{"compound": "ordered GeS0.25Se0.75", "space_group": "Pm, monoclinic", "system": "under an applied pressure of 6 GPa", "method": "HSE06@PBE", "computed smallest valence-to-conduction band gap at the same k-point [eV]": 1.197}
{"compound": "LuMo6S8", "space_group": "R-3, rhombohedral", "system": "(0001)-plane biaxial strain: +2.4%", "method": "PET-OMat-S (machine-learned potential)", "strain energy [meV atom⁻¹]": 7.966, "mean in-plane stress (negative in compression) [GPa]": 2.830}
{"compound": "zinc monoselenide", "system": "(001)-plane biaxial strain: +3.6%", "expt.": "unstrained ZnSe (F-43m): electron mass = 0.145 m_e (single crystal, polaron mass, cyclotron resonance)", "method": "rev-vdW-DF2", "average electron effective mass [m0]": 0.08}
{"compound": "ordered Zr0.5Ti0.5O2", "space_group": "Cmmm, orthorhombic", "system": "(001)-plane biaxial strain: -0.5%", "expt.": "unstrained Zr0.5Ti0.5O2 (alloy, Pbcn): band gap = 3.65 eV (diffuse reflectance at room temperature)", "method": "DFT-PBEsol", "computed smallest valence-to-conduction band gap at the same k-point [eV]": 2.263}
{"compound": "ZrSeTe", "space_group": "P-6m2, hexagonal", "method": "PBE+D3(BJ)", "D_calc [g/cm3]": 6.180, "mean nearest-neighbour distance [Å]": 2.806, "cell parameter a [Å]": 3.747, "c-axis length [Å]": 13.16, "⟨d_NN⟩ (Zr site, 6-fold coordination) [Å]": 2.806}
{"compound": "LaSi2NbO8", "space_group": "I-4m2, tetragonal", "system": "(100)-plane biaxial strain: +0.8%", "method": "DFT-PBEsol", "strain energy [meV atom⁻¹]": 1.910, "mean in-plane stress (negative in compression) [GPa]": 3.551}
{"compound": "vacancy-ordered double perovskite caesium hexachloroplumbate(IV)", "space_group": "Fm-3m, cubic", "method": "MACE-MPA-0 (machine-learned potential)", "bulk modulus B [GPa]": 9}
{"compound": "TaVS5", "space_group": "P2/m, monoclinic", "system": "under an applied pressure of 6 GPa", "method": "DFT-PBEsol", "computed band gap E_g [eV]": 0.00}
{"compound": "2H-copper(I) gallium oxide", "system": "(0001)-plane biaxial strain: -0.8%", "expt.": "unstrained CuGaO2 (rhombohedral delafossite, R-3m): highest zone-centre phonon = 729 cm⁻¹ (Raman spectroscopy)", "method": "AM05", "remark": "without LO-TO splitting", "maximum zone-center phonon frequency (no LO-TO splitting) [cm⁻¹]": 744}
{"compound": "LuScSi2O7", "space_group": "C2, monoclinic", "system": "+5.4% [010]/[001] shear strain", "method": "DFT-r2SCAN", "remark": "doubtful", "directional harmonic mean hole mass ⟨1/m_h*⟩⁻¹ [m0]": 2.859}
{"compound": "ordered Cd0.8Hg0.2Te", "space_group": "R3m, rhombohedral", "system": "(0001)-plane biaxial strain: -1.6%", "method": "revPBE", "strain energy [meV atom⁻¹]": 3.564, "mean in-plane stress (negative in compression) [GPa]": -0.924}
{"compound": "Zn2SnSiO6", "space_group": "R3, rhombohedral", "system": "(11-20)-plane biaxial strain: +3%", "method": "DFT (LDA)", "directional harmonic mean hole mass ⟨1/m_h*⟩⁻¹ [m0]": 2.016, "strain energy [meV atom⁻¹]": 18.59, "mean in-plane stress (negative in compression) [GPa]": 9.803}
{"compound": "Y3Sc2In3N8", "space_group": "Cm, monoclinic", "method": "PBE0", "computed band gap E_g [eV]": 2.90}
{"compound": "LiInNCl", "space_group": "R3m, rhombohedral", "method": "PET-OMat-S+D3(BJ) (machine-learned potential)", "E_f [eV/atom]": -0.82}
{"compound": "Ti3Nb3C4", "space_group": "P-3m1", "system": "at 5 GPa", "method": "DFT-PBEsol", "cell volume per atom [Å³/atom]": 12.2}
{"compound": "ordered PbS0.5Se0.5", "space_group": "P4/mmm, tetragonal", "system": "+1% uniaxial deformation along [001]", "method": "MACE-MPA-0 (machine-learned potential)", "cell volume per atom [Å³/atom]": 29.0}
{"compound": "ScB2N3", "space_group": "R-3c, rhombohedral", "method": "rev-vdW-DF2", "D_calc [g/cm3]": 3.005, "mean nearest-neighbour distance [Å]": 1.557, "cell parameter a [Å]": 4.874, "c-axis length [Å]": 17.50, "⟨d_NN⟩ (Sc site, 3-fold coordination) [Å]": 2.060}
{"compound": "PbRu2ZrO6", "space_group": "P4/mmm", "method": "rVV10", "magnetization M [μB/atom]": 0.12}
{"compound": "MnGe", "space_group": "P213", "system": "+0.75% biaxial strain in the (001) plane", "method": "DFT-PBEsol", "D_calc [g/cm3]": 8.169, "mean nearest-neighbour distance [Å]": 2.393, "min. Ge–1NN distance [Å]": 2.393, "maximum distance from Ge to its first-shell neighbors [Å]": 2.917, "strain perpendicular to the (001) plane [%]": -0.432}
{"compound": "lanthanum scandium oxide", "space_group": "C2/m, monoclinic", "system": "under an applied pressure of 9 GPa", "expt.": "LaScO3 (Pnma) at ambient pressure: volume = 13.31 Å³/atom (diffraction)", "method": "DFT-PBE", "cell volume per atom [Å³/atom]": 13.4}
{"compound": "Na2F3", "space_group": "R-3c", "method": "DFT-PBEsol", "cell volume per atom [Å³/atom]": 14.1}
{"compound": "HgZnSeTe", "space_group": "R3m, rhombohedral", "method": "SCAN", "average DOS within approximately ±0.2 eV of the Fermi level [states/eV per atom]": 0.505, "Fermi-surface average of v_F [10⁵ m/s]": 5.626}
{"compound": "Hg4S2SeTe", "space_group": "P3m1, trigonal", "method": "Stillinger-Weber (force field)", "lowest zone-center optical phonon frequency (negative if imaginary) [cm⁻¹]": 29.95}
{"compound": "Ti4H5", "space_group": "P-42m, tetragonal", "system": "(001)-plane biaxial strain: -3%", "method": "DFT-PBE", "cell volume per atom [Å³/atom]": 8.9}
{"compound": "KFeV2O7", "space_group": "P2/c, monoclinic", "method": "PBE+U", "magnetization M [μB/atom]": 0.00}
{"compound": "Bi2CoAlO6", "space_group": "R3", "method": "DFT-PBEsol", "computed smallest valence-to-conduction band gap at the same k-point [eV]": 0.792}
{"compound": "ordered Ta0.5Nb0.5N", "space_group": "P-6m2, hexagonal", "method": "WC", "average DOS within approximately ±0.2 eV of the Fermi level [states/eV per atom]": 0.534}
{"compound": "Cu2NiAl", "space_group": "F-43m, cubic", "method": "PET-OMat-S (machine-learned potential)", "cell volume per atom [Å³/atom]": 12.0}
{"compound": "Sr2ZrTaO6", "space_group": "P4/mmm, tetragonal", "method": "PET-OMat-S (machine-learned potential)", "elastic stiffness constant C44 [GPa]": 51.17}
{"compound": "Eu4SrBr10", "space_group": "R-3m, rhombohedral", "method": "PBE+U", "maximum local spin moment [μ_B]": 6.740}
{"compound": "Rb4PCl", "space_group": "P-6m2", "method": "revPBE", "computed band gap E_g [eV]": 0.00}
{"compound": "ordered Si0.5Ge0.5", "space_group": "P3m1, trigonal", "system": "+1% uniaxial deformation along [1-100]", "method": "DFT (LDA)", "cell parameter a [Å]": 3.902, "c-axis length [Å]": 19.19, "D_calc [g/cm3]": 3.989, "mean nearest-neighbour distance [Å]": 2.377, "min. Ge–1NN distance [Å]": 2.380, "maximum distance from Ge to its first-shell neighbors [Å]": 2.446}